1. FeO₆Sb₃ in P2₁/c: r2SCAN+U+rVV10 volume 15 Å³ per atom
2. rubidium fluoride in Cmcm, (0 1 0)-oriented surface: r2SCAN surface energy 0.2 J/m²
3. B₄Be₄H₂₁Li in I-4: r2SCAN volume 17 Å³ per atom
4. marcasite-type nickel diselenide: r2SCAN+rVV10 net magnetic moment 0.0 μB per atom
5. LaO₂₄Sr₇Ti₂V₆ in R-3m: r2SCAN formation energy -3.2 eV per atom
6. LuHfCo4 in F-43m: r2SCAN calculated band gap 0.0 eV
7. calcium zirconium trioxide in Cmcm: r2SCAN volume 13 Å³ per atom [measured: CaZrO3 (Pm-3m): volume 12.99 Å³/atom (diffraction)]
8. Gd4O5 in P42mc: r2SCAN largest atomic moment 6.93 μB, magnetisation 0.00 T, lead of parallel spins over the best other order -10 meV per magnetic atom
9. B₂N₆Si₃ in R-3c: the RPA on formation and cohesion (on r2SCAN's orbitals) formation energy by the RPA -0.61 eV per atom, cohesive energy by the RPA 5.45 eV per atom
10. AlFe₄GeO₈ in P2₁3: r2SCAN largest atomic moment 3.59 μB, magnetisation 1.38 T, lead of parallel spins over the best other order 5 meV per magnetic atom
11. MoV₂W in F-43m: r2SCAN bulk modulus 245 GPa
12. beta-bismuth sesquioxide: r2SCAN+rVV10 volume 17 Å³ per atom [measured: volume 16.91 Å³/atom (diffraction)]
13. Co₂Cu₃N₃Sr₂ in Amm2: r2SCAN density 6.15 g/cm³, energy above competing phases 78 meV/atom, cohesive energy 4.21 eV/atom, states at Fermi level 0.34 per eV per atom
14. AgMnVO4 in Pnma: r2SCAN+U calculated band gap 2.2 eV
15. BiO₄Re in Cmcm: r2SCAN net magnetic moment 0.0 μB per atom
16. Ni₃P₄W in Pca2₁: r2SCAN+rVV10 net magnetic moment 0.0 μB per atom
17. Ba₃O₉Sm₄ in R-3c: r2SCANh (remark: 4f moments left out) net magnetic moment 0.0 μB per atom
18. Fe₆Mn in P-6m2: r2SCAN largest atomic moment 3.56 μB, magnetisation 2.57 T, size of the spin polarisation at Fermi level 25 %, lead of parallel spins over the best other order 24 meV per magnetic atom
19. HgO₂Yb in P2/c: HSEsol (remark: the magnetic order is undecided) largest atomic moment 0.97 μB, magnetisation 0.00 T, lead of parallel spins over the best other order 0.0 meV per magnetic atom
20. FeGe₄Ni₃ in Pm, double counting: fixed, bands: r2scan, kelvin: 600: r2SCAN+DMFT at 600 K with a fixed double counting magnetic ions' share of the states at the poorer edge of the gap by DMFT, taken as 0 if there is no gap or a wide band sets it 0.00 %
21. Mg2Hf3Ta2N8H2 in R-3m: r2SCAN shear strain at the peak stress 4 %, ideal shear strength of the (001) planes along a 1.3 GPa
22. Hf₂Mg₂NNa₃O₆ in C2/m: r2SCAN shear modulus 87.3 GPa, Young's modulus 212 GPa
23. Fe₃Mn in Fm-3m: r2SCAN formation energy 0.1 eV per atom
24. BaClF5 in P21/m: r2SCAN formation energy -2.2 eV per atom
25. BaCrH₆Ru in Cc: r2SCAN energy above competing phases 36 meV/atom
26. InReS3 in R3: r2SCAN+rVV10 volume 25 Å³ per atom
27. Cu₃GeO₅ in P2/m: PET-OMat, harmonic, on a structure that the potential relaxed and DFT didn't lowest optical phonon at Γ (negative if imaginary) by a learned potential 11 cm⁻¹, highest phonon at Γ without the LO shift by a learned potential 813 cm⁻¹, lowest phonon among the waves that double the cell (negative if imaginary) by a learned potential 5 cm⁻¹, most imaginary phonon (negative, or 0 if there is none) by a learned potential 0 cm⁻¹, top of the phonon spectrum by a learned potential 832 cm⁻¹, mean phonon frequency by a learned potential 337 cm⁻¹
28. Cu3NbO4 in P63: r2SCAN volume 15 Å³ per atom
29. trigonal Bi₂Ge₂Te₅: vdW-DF3-opt2 formation energy -0.2 eV per atom [measured: formation enthalpy -210 kJ/mol (powder, 298 K, EMF of concentration cells)]
30. praseodymium(III) hydride in Pnnm, (1 1 1)-oriented surface: r2SCAN surface energy 0.7 J/m²
31. N₂TaTi₂ in Cmce: r2SCAN density 8.82 g/cm³, energy above competing phases 10 meV/atom, cohesive energy 6.94 eV/atom, states at Fermi level 0.40 per eV per atom
32. BiLuO₆Sn in Pna2₁: r2SCAN+rVV10 volume 13 Å³ per atom